[MACE-MPA-0 (machine-learned potential)] Ni2CuSn [No. 40]: cell volume per atom = 13.4 Å3/atom [experiment: Ni2CuSn (Fm-3m): volume 13.05 Å³/atom (diffraction)]
[GGA-PBE] Ta3Nb3Si4 [Amm2], +1.6% biaxial strain in the (001) plane: cell volume per atom = 16.3 Å3/atom